DFT results

Q: What does DFT-PBEsol give for Fe$_{2}$CaS$_{4}$ (I4/m)?
A: The net moment is 0.00 μB/atom.

Q: What does DFT-r2SCAN give for TiCrCN (R3m) (under an applied pressure of 7.5 GPa)?
A: The net moment is 0.62 μB/atom.

Q: What does DFT-r2SCAN give for Ni$_{2}$AlCu$_{3}$O$_{6}$ (C2/m)?
A: The net moment is 0.17 μB/atom.

Q: What does DFT-HSE06 give for PtNi (R-3m)?
A: The net moment is 0.63 μB/atom.
In experiments on PtNi (disordered, Fm-3m), the saturation moment per atom is 0.25 μB (disordered, vibrating sample magnetometer).

Task: estimate the WC result for Ti3Mg2 (R-3m) (-0.8% biaxial strain in the (0001) plane).
Answer: net moment 0.39 μB/atom

Task: estimate the WC result for ThCr2Si2-type LaCo2P2 (I4/mmm) (at 6 GPa).
Answer: net moment 0.21 μB/atom
In the lab, LaCo2P2 (I4/mmm) shows a net moment of 0.184 μB/atom (at 2 K, from Arrott plots of the magnetisation, on a single crystal).

Task: estimate the DFT-HSE06 result for Al$_{2}$Mn (P4/mmm) (with the lattice vectors of MnGa$_{2}$).
Answer: net moment 1.05 μB/atom

Task: estimate the r2SCAN+SOC result for HfCrAs$_{2}$ (P-3m1) ((0001) biaxial strain, ε = -1%).
Answer: net moment 0.00 μB/atom